According to r2SCAN, Mg₃Y₃ZnSi₂ (P6̄2m) has a volume of 21.5 Å³ per atom.
According to MACE-MPA-0 (machine-learned potential), Mg₄Rh₈AlSi₃ (Pm3̄m) has a volume of 13.7 Å³ per atom.
According to SevenNet-0 (machine-learned potential), Cd₄ZnSe₂S₂Te (C2) has a volume of 28.1 Å³ per atom.
According to rev-vdW-DF2, Re₂S₃Se (P1̄) has a volume of 19.1 Å³ per atom.
According to MACE-MPA-0 (machine-learned potential), Ta₂MoWIr₆Co₆ (Imm2) has a volume of 13.6 Å³ per atom.
According to MACE-MPA-0 (machine-learned potential), Cu₂HgGeS₃Se (Cm) has a volume of 21.4 Å³ per atom.
At the r2SCAN+rVV10 level, Hf5ZrFeSn2 (Amm2) shows a volume of 20.5 Å³ per atom.
At the r2SCAN level, Pt₁₂Sn₃Pb (Im3̄m) shows a volume of 16.6 Å³ per atom.
According to PBEsol, VZnHgGa (Pmmm) has a volume of 15.3 Å³ per atom.
At the EAM (force field) level, NiPd₄Ag₃ (Fmmm) shows a volume of 15.1 Å³ per atom.
At the r2SCAN level, MnPt₃Cu (Cmcm) (remark: not the ground state) shows a volume of 14.3 Å³ per atom.
At the r2SCAN level, Ta5W4Cu (P4/mmm) shows a volume of 16.5 Å³ per atom.
According to PBEsol, Hf₃MoN₄ (C2/m) has a volume of 11.0 Å³ per atom.
At the r2SCAN level, Sc₄Pb₃Ge₅ (Cm) shows a volume of 21.3 Å³ per atom.
At the r2SCAN level, Li2Ba2ZrS5 (C2/m) shows a volume of 23.5 Å³ per atom.
At the AM05 level, NbIr₃ (R3̄m) shows a volume of 14.6 Å³ per atom. Experimentally, NbIr3 (Pm-3m) has a volume of 14.75 Å³/atom (diffraction).
According to r2SCAN, AlB2P2As (C2) has a volume of 15.0 Å³ per atom.
According to PET-OMat-S (machine-learned potential), Ba₂In (Pnma) has a volume of 45.2 Å³ per atom.
At the LDA level, NiSe (R3̄m) shows a volume of 16.6 Å³ per atom. Experiment gives NiSe (P63/mmc) a volume of 15.55 Å³/atom (diffraction).
According to r2SCAN, Li₂BrI (Cm) has a volume of 28.8 Å³ per atom.
At the PET-OMat-S (machine-learned potential) level, TiVS₂ (P3̄1m) shows a volume of 14.1 Å³ per atom.
According to r2SCAN, BaAg₂HfSe₄ (I222) has a volume of 28.4 Å³ per atom.
At the HSE06 level, GaAl3As3Sb (P3m1) shows a volume of 24.5 Å³ per atom.
At the PET-OMAD-S (machine-learned potential) level, InGa₂P₂Sb (Cm) shows a volume of 24.3 Å³ per atom.
At the SevenNet-l3i5 (machine-learned potential) level, Hf2Ge (I4/mcm) shows a volume of 19.4 Å³ per atom.
According to LDA, Ga₂Se₅ (C2/m) has a volume of 23.1 Å³ per atom.
At the r2SCAN level, KH₂N (P2₁2₁2) shows a volume of 12.7 Å³ per atom. In experiments on KH2N (P21/m), the volume is 13.86 Å³/atom (diffraction).
According to N12, Ag2Ga2TeSe3 (Fmm2) has a volume of 25.9 Å³ per atom.
At the r2SCAN level, TiNiCo₂Al₁₀ (I4/mmm) shows a volume of 14.7 Å³ per atom.
According to MEAM (force field), MgY2 (Cmcm) has a volume of 28.9 Å³ per atom.
According to PBEsol, BaMgAu (P4/nmm) has a volume of 28.8 Å³ per atom.
At the PBEsol level, Na₄Ta₃NbSe₆Te₂ (Cm) shows a volume of 21.0 Å³ per atom.